## B1 magnesium sulfide
HISS results
calculated bandgap energy: 4.42 eV

## krypton (space group P6₃/mmc)
r2SCAN+D3(BJ) results
average volume per atom: 46.3 A^3/atom

## ScNbMnFe (space group P42/mmc), +4.5% biaxial strain in the (001) plane
PET-OMat-S (machine-learned potential) results
energy relative to the unstrained structure: 46.23 meV/atom
average in-plane stress (σ_xx + σ_yy)/2 (tensile > 0): 9.612 GPa

## Sr₂AuZn (space group P2₁/m)
LDA results
N(E) within ~0.2 eV of E_F: 0.600 states/eV per atom

## Ba₄AgAuO₆ (space group Cmcm)
MS1 results
calculated direct gap E_g,dir: 2.240 eV

## CuZr₂Sb₃ (space group P-4m2), (001) biaxial strain, ε = -1%
SevenNet-l3i5 (machine-learned potential) results
average volume per atom: 22.1 A^3/atom
lab value: unstrained CuZr2Sb3 (P-4m2): volume = 22.51 Å³/atom (diffraction)

## Ta₅Ga₆ (space group Cmmm)
PBEsol results
heat of formation: -0.13 eV per atom

## HfZrGe₂O₈ (space group C2/m)
r²SCAN results
average volume per atom: 11.0 A^3/atom

## MgZnSc₄Se₈ (space group F-43m)
mBJ results
calculated bandgap energy: 1.44 eV

## TiFeO3 (space group R-3c)
SOGGA results
remark: not the ground state
magnetic moment: 0.80 Bohr magnetons per atom

## Si₂H₂Cl₄ (space group P2₁/c)
HISS+SOC results
calculated direct gap E_g,dir: 6.412 eV

## Ba₄Sn (space group I4/m)
PET-OMAD-S (machine-learned potential) results
remark: doubtful: it relaxed to a cell whose proportions differ from the given one's by over 8%
average volume per atom: 51.0 A^3/atom

## ordered Hf₀.₂₅Zr₀.₇₅O₂ (space group C222)
r²SCAN results
calculated bandgap energy: 4.57 eV

## cubic palladium diselenide
PET-MAD-S 1.6 (machine-learned potential) results
average volume per atom: 20.5 A^3/atom
lab value: PdSe2 (Pbca): volume = 21.20 Å³/atom (diffraction)

## wurtzite magnesium telluride (space group P6₃mc), uniaxially strained by -4.5% along [11-20]
PBEsol results
conduction-band effective mass: 0.17 m_0

## Na₂LiSbS₄ (space group I-4)
r²SCAN results
remark: doubtful: it relaxed to a cell whose proportions differ from the given one's by over 8%
heat of formation: -0.96 eV per atom

## Ir8Cu (space group I4/mmm)
GFN1-xTB (tight binding) results
lowest ω_opt(Γ) (< 0 if imaginary): -29.63 cm⁻¹

## Cs4Ag2PAs (space group Amm2), -1.6% biaxial strain in the (100) plane
r²SCAN results
hole effective mass m_h* harmonically averaged over directions: 1.062 m_0
energy relative to the unstrained structure: 2.215 meV/atom
average in-plane stress (σ_xx + σ_yy)/2 (tensile > 0): -0.595 GPa

## NbSn₄S₈Se₂ (space group P3m1)
r2SCAN+rVV10 results
heat of formation: -0.65 eV per atom

## AuTlI₄ (space group C2/m), pressure: 0.5 GPa
HSEsol results
strong-absorption edge at α = 10 × 10⁴ cm⁻¹: 1.582 eV
R at 589 nm: 34.93 %
589 nm refractive index: 2.566
extinction coefficient k at 589 nm: 1.748
193 nm refractive index: 1.535
extinction coefficient k at 193 nm: 1.638

## Bi₂S₂Se (space group Immm)
HSE06 results
calculated bandgap energy: 1.27 eV

## Chevrel-phase Mo₃S₄, [11-20], [0001] shear strain component = +4.5%
MACE-MPA-0 (machine-learned potential) results
energy relative to the unstrained structure: 2.573 meV/atom
shearing stress: 0.993 GPa

## RbSc5Te4Se4 (space group Cm), +3.6% biaxial strain in the (001) plane
PBEsol results
energy relative to the unstrained structure: 14.65 meV/atom
average in-plane stress (σ_xx + σ_yy)/2 (tensile > 0): 2.302 GPa

## K₃NbSe₂Te₂ (space group Fmm2)
PBEsol results
hole effective mass m_h* harmonically averaged over directions: 0.705 m_0

## Zr₄ZnC₂Bi (space group P-6m2), (10-10) biaxial strain, ε = -1%
r²SCAN results
c-axis length: 14.24 Å
crystal density: 7.777 g/cc
mean NN distance: 2.487 Å
minimum distance from Bi to its nearest neighbors: 3.116 Å
d_max from Bi to its first coordination shell: 3.404 Å
strain perpendicular to the (10-10) plane: 0.771 %

## monoclinic ferrocene (C₁₀H₁₀Fe), pressure: 2 GPa
r2SCAN+D3(BJ) results
lowest ω_opt(Γ) (< 0 if imaginary): 58.79 cm⁻¹

## Mn₂FePtNi₈ (space group Cm), (100) biaxial strain, ε = -0.8%
HSE06 results
calculated bandgap energy: 0.00 eV

## zirconium disulfide (space group P6₃mc)
rev-vdW-DF2 results
conduction-band effective mass: 0.66 m_0

## Zr₂TiAg₃ (space group P4/mmm)
WC results
remark: doubtful
magnetic moment: 0.15 Bohr magnetons per atom

## W3MoS7Se, sheet
WC results
remark: doubtful
conduction band minimum below the vacuum level: 3.95 eV

## NiAgGa₄ (space group P4/mmm), uniaxially strained by -2% along [001]
PBEsol results
average volume per atom: 16.6 A^3/atom

## In₄AlP₄Sb (space group Imm2), pressure: 4 GPa
CHGNet 0.3.0 (machine-learned potential) results
average volume per atom: 24.8 A^3/atom